Ni2 Se1 Y2 (R-3m) by PET-OMat-S (machine-learned potential) → elastic constant C44 35.62 GPa, Poisson's ratio (Hill average) 0.337, longitudinal speed of sound in a polycrystal 4.425 km/s, transverse speed of sound in a polycrystal 2.196 km/s, elastic Debye temperature 268.3 K
Al5 As2 Ga1 Sb4 (P3m1), neutral arsenic vacancy (site 2 of 2), 48-atom simulation cell by HLE16 → largest spin moment on one atom 0.136 μB
MgHfPt2Bi2 (I-42d), (110) surface, 6.8 Å film by PBEsol → mean distance to the nearest neighbour 2.710 Å, distance between the film's outermost nuclei 5.114 Å, shortest distance between two atoms 2.586 Å
As1 Rh1 Ti1 (F-43m) by PBEsol → volume 16 Å³/atom; vs measured: As1 Rh1 Ti1 (Pnma): volume 14.88 Å³/atom (diffraction)
GaB2P2Sb (P3m1), (11-20) surface, 9.0 Å film by LDA → electron affinity 4.8 eV
In1 S3 Si1 (P-31m), ultrathin sheet, 1 layer thick by MS1 → electron affinity 4.0 eV
Rb2 Te5 (110) (C2/m), d_slab = 6.7 Å by optB88-vdW → electron affinity 2.8 eV
Mo2 S8 Ti1 V1 (P3m1), phosphorus atom occupying a sulfur lattice site (site 2 of 8), 1 of 24 replaced by HSE06+D3(BJ) → density of states within about 0.4 eV of the Fermi level 0.120 states/eV per atom, spin polarisation near the Fermi level 59.00 %, net spin moment of the cell 4.008 μB, largest spin moment on one atom 1.147 μB
Mo1 N7 Ti4 Zr2 (P-1), neutral nitrogen vacancy (next to 1 Mo, 4 Ti and 1 Zr), 42-atom simulation cell by r²SCAN+D3(BJ) (remark: doubtful: the cells may differ in a second way, such as a distortion that only some of them made, so their differences needn't come from the stated change) → density of states within about 0.4 eV of the Fermi level 0.390 states/eV per atom
Al2BP2As (I-4m2), (100) surface, 7.3 Å film by HSE06 (remark: doubtful: it includes the strain energy of another functional's geometry) → surface energy 0.8 J/m2
Cs2 Pd1 Sb2 (010) (Cmcm), d_slab = 15.1 Å by PBEsol → electron affinity 1.7 eV
Ag1 F4 Mg1 (001) (P21/c), d_slab = 5.4 Å by r2SCAN → work function 7.1 eV